[GGA-PBEsol] AuCuBa₄Si₆ (Fmm2): electronic DOS in a window of about ±0.4 eV centered on the Fermi energy = 0.398 states/eV per atom, arithmetic mean of the Voigt and Reuss shear moduli = 41.56 GPa, Young's modulus (Voigt–Reuss–Hill average) = 101.7 GPa, Poisson's ratio (Hill) = 0.224, longitudinal sound speed in the polycrystalline material = 4.630 km/s, v_t (polycrystal) = 2.762 km/s
[r²SCAN] Ga₂In₃BP₆ (P3m1), lattice fixed to that of In₃Ga₂BAs₆ (remark: doubtful: the gap is so narrow that the bands may be crossed or inverted): calculated band gap E_g = 0.02 eV
[AM05] La3Ni2C6 (I4/mmm) (remark: doubtful: it includes the strain energy of another functional's geometry): E_form = 0.79 eV atom⁻¹
[GGA-PBEsol] SnCaSb₂ (I-42d): E_form = -0.27 eV atom⁻¹
[r²SCAN] CdZnZr₄N (P-1): average volume per atom = 18.6 Å^3/atom
[vdW-DF2] P (R-3m), -1.2% uniaxial strain along [0001]: average volume per atom = 29.4 Å^3/atom [measured: unstrained P (Cmce): volume 19.03 Å³/atom (293 K, diffraction)]
[MGGAC] BiSnAu₂ (P3m1), lattice fixed to that of Cu₂SnBi: calculated band gap E_g = 0.00 eV
[SOGGA11] InCu₂Mn₆ (Immm) (remark: not the ground state; doubtful): E_form = 0.19 eV atom⁻¹
[r²SCAN] PdFr₂F₅ (P4/mmm), -1% isotropic strain within the (001) plane: average volume per atom = 22.8 Å^3/atom
[PET-OMat-S (machine-learned potential)] Sn₇Ge₄Pb (P3m1): E_form = 0.08 eV atom⁻¹
[HLE17] CdAuTlS₂ (P2/c): conduction-band effective mass = 0.56 m₀
[GGA-PBEsol] GaHg₂LiTe₄ (I-4): E_form = -0.36 eV atom⁻¹